Calculated properties

AgGaCl3Br (space group P1), +1% uniaxial strain along [100] / hybrid DFT (HSE06) / calculated lowest direct bandgap: 4.744 eV
ordered Al0.5Ga0.5S (space group Cm) / r2SCAN+rVV10 / calculated lowest direct bandgap: 2.285 eV
Bi1 Cl6 Mg1 Tl1 (space group P312), +2.4% biaxial strain parallel to (11-20) / RS-DDH / calculated lowest direct bandgap: 5.588 eV
BiNbO4 (space group C2/c), +1% biaxial strain in the (001) plane / vdW-DF-cx / calculated lowest direct bandgap: 2.766 eV [expt.: unstrained BiNbO4 (P-1): band gap 3.36 eV (powder, diffuse reflectance)]
TiGeO4 (space group I-4m2), -3.6% biaxial strain in the (110) plane, other dimensions held / HISS / calculated lowest direct bandgap: 5.344 eV / E_strain: 46.02 meV/atom / direction-averaged in-plane stress σip (positive for tension): -20.50 GPa
Bi1 Cd1 F1 Sr1 (space group P4/nmm) / hybrid DFT (HSE06) / calculated lowest direct bandgap: 0.928 eV
Al1 O8 Sc1 Ta2 (space group Imm2) / HSE12 / calculated lowest direct bandgap: 4.887 eV
Ga4AlSb4As (space group I-4m2) / hybrid DFT (HSE06) / calculated lowest direct bandgap: 0.866 eV / hole eff. mass (directional harmonic avg.): 0.111 m_0 / VRH shear modulus G: 36.16 GPa / Hill Young's modulus EH: 89.49 GPa / second-order elastic constant C11: 111.3 GPa / second-order elastic constant C12: 19.66 GPa
Ga1 Lu1 Se2 (space group R-3m) / DFT (PBEsol) (remark: doubtful: the gap is so narrow that the bands may be crossed or inverted) / calculated lowest direct bandgap: 0.983 eV
Cd1 Hg2 S2 Se1 (space group C2) / DD-PBE0 / calculated lowest direct bandgap: 1.853 eV
FeB2 (space group Pnma), at 10 GPa / DFT (r2SCAN) / calculated lowest direct bandgap: 0.797 eV
ordered K0.75Rb0.25Cl (space group Cmmm) / DFT (r2SCAN) / calculated lowest direct bandgap: 5.721 eV
Ga2 Ge1 O4 (space group Ama2) / WC / calculated lowest direct bandgap: 3.433 eV
Ru1 Te1 Ti1 (space group F-43m) / hybrid DFT (HSE06) / calculated lowest direct bandgap: 1.942 eV
Mg1 N1 S1 Y1 (space group R-3m) / MVS / calculated lowest direct bandgap: 2.911 eV
CdZn2STe2 (space group C222) / HISS / calculated lowest direct bandgap: 1.231 eV
O2 S1 Sc2 (space group P-3m1) / WC / calculated lowest direct bandgap: 2.786 eV
P1 Sr1 Zn1 (space group C2/m), at the lattice parameters of CaZnP / r2SCAN0 / calculated lowest direct bandgap: 1.973 eV
ordered Ga0.5Al0.5As0.5Sb0.5 (space group P3m1), P = 6 GPa / TPSSh / calculated lowest direct bandgap: 1.150 eV
ordered Mg0.5Zn0.5Te (space group Pmc21) / vdW-DF-C09 / calculated lowest direct bandgap: 1.722 eV
orthorhombic ZnSiN2 (space group Pna21) / r2SCAN+D3(BJ) / calculated lowest direct bandgap: 4.203 eV
anti-Ruddlesden-Popper Ca4Sb2O (space group I4/mmm) / DFT (r2SCAN) / calculated lowest direct bandgap: 1.545 eV
Ge3 O2 Se4 (space group P1), -1.2% biaxial strain parallel to (010) / evGW0@PBEsol / calculated lowest direct bandgap: 2.738 eV
ordered Mg0.75Zn0.25O (space group P-6m2), +3% [11-20] uniaxial strain, lateral dimensions fixed / DFT (r2SCAN) / calculated lowest direct bandgap: 3.196 eV
InMgF3 (space group Pm-3m) / hybrid DFT (HSE06) / calculated lowest direct bandgap: 4.103 eV
MgBi4O8 (space group P-1), -2% biaxial strain in the (001) plane / HISS / calculated lowest direct bandgap: 2.876 eV / E_strain: 7.225 meV/atom / direction-averaged in-plane stress σip (positive for tension): -3.973 GPa
Ge2 N2 O1 (space group Cmc21), under uniaxial strain of +2% in the [010] direction / BEEF-vdW / calculated lowest direct bandgap: 2.677 eV
F4 In2 Sn1 (space group I4/mmm) / HISS / calculated lowest direct bandgap: 2.966 eV
MgCd2SSe2 (space group P3m1) / hybrid DFT (HSE06) / calculated lowest direct bandgap: 1.776 eV
Hg1 Mg2 Pb1 Te4 (space group P3m1) / M11 / calculated lowest direct bandgap: 5.466 eV
Ta2O5 (space group Cmmm), +3.6% shear strain between [100] and [010] / DFT (r2SCAN) / calculated lowest direct bandgap: 3.423 eV [expt.: unstrained Ta2O5 (Amm2): band gap 4.0 eV (powder, diffuse reflectance)]
S5 Se1 Zr3 (space group R3), -1% biaxial strain parallel to (0001) / HSE06+D3 / calculated lowest direct bandgap: 2.068 eV / E_strain: 2.455 meV/atom / direction-averaged in-plane stress σip (positive for tension): -1.603 GPa